Simulation summary

* In2Al4Sb3As3 (P3m1): MACE-MPA-0 (machine-learned potential) lowest optical phonon at the zone centre (negative if imaginary) 26.11 cm⁻¹
* Li2Nb2Se3S (P3m1), +1.5% uniaxial strain along [11-20]: PBEsol lowest optical phonon at the zone centre (negative if imaginary) 48.69 cm⁻¹
* TiMoSi4C6 (Pmm2): MACE-MPA-0 (machine-learned potential) lowest optical phonon at the zone centre (negative if imaginary) 58.30 cm⁻¹
* GaAl3As3Sb (Cm): PBEsol lowest optical phonon at the zone centre (negative if imaginary) 53.60 cm⁻¹
* CuGa2AsS2 (I-4m2, tetragonal): PBEsol lowest optical phonon at the zone centre (negative if imaginary) 69.15 cm⁻¹, mean lattice thermal conductivity at 300 K 12.73 W/(m K), lattice thermal conductivity across the c axis at 300 K 14.32 W/(m K), mean lattice thermal conductivity at 300 K with a single isotope of each element 12.86 W/(m K)
* KCaBr3 (Cmcm, orthorhombic), biaxially strained by -1.5% in the (001) plane: PET-OMat-S (machine-learned potential) lowest optical phonon at the zone centre (negative if imaginary) 38.01 cm⁻¹
* Zn3Ir (I4/mmm), on the lattice of Zn3Al: HSE06 lowest optical phonon at the zone centre (negative if imaginary) 67.89 cm⁻¹
* ordered MoGe0.25Sn0.75 (P-6m2, hexagonal): r2SCAN lowest optical phonon at the zone centre (negative if imaginary) 71.61 cm⁻¹
* BaSrAg2P2 (P-3m1, trigonal), biaxially strained by -3.6% in the (0001) plane: PBEsol lowest optical phonon at the zone centre (negative if imaginary) 78.93 cm⁻¹
* NS (P21/c, monoclinic): rev-vdW-DF2 (remark: doubtful: a label or description may not fit the structure that was computed) lowest optical phonon at the zone centre (negative if imaginary) 97.86 cm⁻¹
* VO (P4/nmm, tetragonal), [100]–[001] shear strain: +2.25%: r2SCAN lowest optical phonon at the zone centre (negative if imaginary) 134.4 cm⁻¹
* rhombohedral As2Te3, biaxially strained by +1.6% in the (0001) plane, cell otherwise fixed: LDA lowest optical phonon at the zone centre (negative if imaginary) 31.74 cm⁻¹
* CdGa4Sb4Se (R3m, rhombohedral): PET-OMAD-S (machine-learned potential) lowest optical phonon at the zone centre (negative if imaginary) 27.70 cm⁻¹, mean lattice thermal conductivity at 300 K 9.916 W/(m K), lattice thermal conductivity across the c axis at 300 K 11.14 W/(m K), mean lattice thermal conductivity at 300 K with a single isotope of each element 10.08 W/(m K)
* 2H-InAs, biaxially strained by -4.5% in the (0001) plane: PBEsol lowest optical phonon at the zone centre (negative if imaginary) 35.19 cm⁻¹, mean lattice thermal conductivity at 300 K 14.12 W/(m K), lattice thermal conductivity across the c axis at 300 K 12.21 W/(m K), lattice thermal conductivity along the c axis at 300 K 17.95 W/(m K), mean lattice thermal conductivity at 300 K with a single isotope of each element 14.14 W/(m K) [measured: InAs (P63mc): thermal conductivity 14 W/(m K) (nanostructure, 70 nm, along c, 295 K, 3-omega on suspended single nanowires)]
* CdHg3Se2Te2 (Cmm2, orthorhombic): LDA lowest optical phonon at the zone centre (negative if imaginary) 20.45 cm⁻¹
* In2Ga2AlAs5 (R3m, rhombohedral): PET-OMAD-S (machine-learned potential) lowest optical phonon at the zone centre (negative if imaginary) 31.94 cm⁻¹, mean lattice thermal conductivity at 300 K 12.86 W/(m K), lattice thermal conductivity across the c axis at 300 K 14.94 W/(m K), mean lattice thermal conductivity at 300 K with a single isotope of each element 12.93 W/(m K)
* RaP2O6 (P-31m): PET-MAD-S 1.6 (machine-learned potential) lowest optical phonon at the zone centre (negative if imaginary) 76.42 cm⁻¹
* TiNbRu2 (P4/mmm, tetragonal), [100]–[001] shear strain: +2.4%: r2SCAN lowest optical phonon at the zone centre (negative if imaginary) 112.2 cm⁻¹
* PtNi3O6 (R3, rhombohedral), biaxially strained by +1% in the (0001) plane: r2SCAN lowest optical phonon at the zone centre (negative if imaginary) 180.2 cm⁻¹
* ordered Hf0.5Ti0.5Te2 (P2/m, monoclinic), at p = 3 GPa: r2SCAN+D3(BJ) lowest optical phonon at the zone centre (negative if imaginary) 81.45 cm⁻¹
* Al3P2Sb (I-4m2, tetragonal), uniaxial strain ∥ [001]: -1%: PBEsol lowest optical phonon at the zone centre (negative if imaginary) 77.71 cm⁻¹, mean lattice thermal conductivity at 300 K 26.65 W/(m K), lattice thermal conductivity across the c axis at 300 K 31.25 W/(m K), mean lattice thermal conductivity at 300 K with a single isotope of each element 26.99 W/(m K)
* MgIrGa (I4mm, tetragonal), biaxially strained by +2% in the (001) plane, cell otherwise fixed: PBEsol lowest optical phonon at the zone centre (negative if imaginary) 152.8 cm⁻¹
* GeS2 (I-42d, tetragonal), biaxially strained by +1.2% in the (110) plane: HISS lowest optical phonon at the zone centre (negative if imaginary) 99.51 cm⁻¹
* Ca2CuO3 (Immm), +1% biaxial strain in the (100) plane: r2SCAN lowest optical phonon at the zone centre (negative if imaginary) 161.8 cm⁻¹
* Ni6AgSb (P-6m2, hexagonal): PBEsol lowest optical phonon at the zone centre (negative if imaginary) 92.37 cm⁻¹
* chalcopyrite ZnSnAs2, [001] axis strained by -2.4%, remaining dimensions unchanged: PBEsol lowest optical phonon at the zone centre (negative if imaginary) 55.41 cm⁻¹
* MgVI4 (R-3m, rhombohedral): HSE06+D3(BJ) lowest optical phonon at the zone centre (negative if imaginary) 21.83 cm⁻¹
* ordered In0.8Al0.2N (R3m, rhombohedral), uniaxial strain ∥ [1-100]: -3%: PBEsol lowest optical phonon at the zone centre (negative if imaginary) 50.63 cm⁻¹
* CuAg2Pd (I4/mmm, tetragonal): optB88-vdW lowest optical phonon at the zone centre (negative if imaginary) 109.2 cm⁻¹
* SnPb2SiO8 (Immm, orthorhombic): PET-OMAD-S (machine-learned potential) lowest optical phonon at the zone centre (negative if imaginary) 47.59 cm⁻¹
* TaMnIrAl (F-43m): LDA lowest optical phonon at the zone centre (negative if imaginary) 173.6 cm⁻¹
* Rb2PdF6 (P-3m1, trigonal): SevenNet-l3i5 (machine-learned potential) lowest optical phonon at the zone centre (negative if imaginary) 48.21 cm⁻¹